First-principles data

HPbOI (space group #12) by r2SCAN+rVV10 -> volume 21.4 Å³ per atom [measured: HPbOI (Pnma): volume 21.56 Å³/atom (diffraction)]
InGa3PSb3(010) (space group #1), 8.5 Å thick by GGA-PBEsol -> surface energy 0.47 J/m²
Zr6In2N(111) (space group #225), 20.6 Å thick by GGA-PBEsol -> workfunction 4.17 eV
zircon-type EuCrO4(110), 7.7 Å thick by r²SCAN -> surface energy 0.61 J/m²
Co2FeAl (space group Fm-3m), Cu substituting for Fe, 1 in 8 by HSE -> electronic DOS in a window of about ±0.4 eV centered on the Fermi energy 0.280 states/eV per atom, electron spin polarization in an energy window around EF -6.09 %, net spin magnetisation per cell 39.01 μ_B, maximum spin magnetic moment on a single atom 3.192 μ_B
Ba2Ca7Se3Te6 (space group Cm) by GGA-PBEsol -> directional harmonic mean hole mass ⟨1/mh*⟩⁻¹ 0.355 m_0, ΔE_mix vs. P-3m1 Ca3SeTe2 and P-3m1 Ba3SeTe2 34.27 meV per atom
BaSrS2O8 (space group #164) by r²SCAN -> lattice constant a 5.411 Å, c-axis length 8.032 Å
Mo2CrMn3 (space group #166), neutral antisite Mo on the Cr sublattice, 24 atoms per supercell by r²SCAN -> mean outward relaxation of the nearest neighbours around the defect 0.067 Å, maximum host-atom displacement 0.068 Å
SnB2TiO6 (space group #148), vanadium substitutional on Ti, 1/4 substitution by AM05 (remark: doubtful: it includes the strain energy of another functional's geometry) -> substitutional energy 2.69 eV
Ba6NO3F2 (space group C2/m), neutral O vacancy (site 1 of 2), 36-atom cell, from the pure elements by r²SCAN -> formation enthalpy 6.37 eV
Ta4Al5 (space group I4/mmm), (110) surface, 12.5 Å film by r²SCAN -> workfunction 4.53 eV
WNi3Zn2(101) (space group #123), 7.7 Å thick by PET-MAD-S 1.6 (machine-learned potential) -> surface energy 2.46 J/m²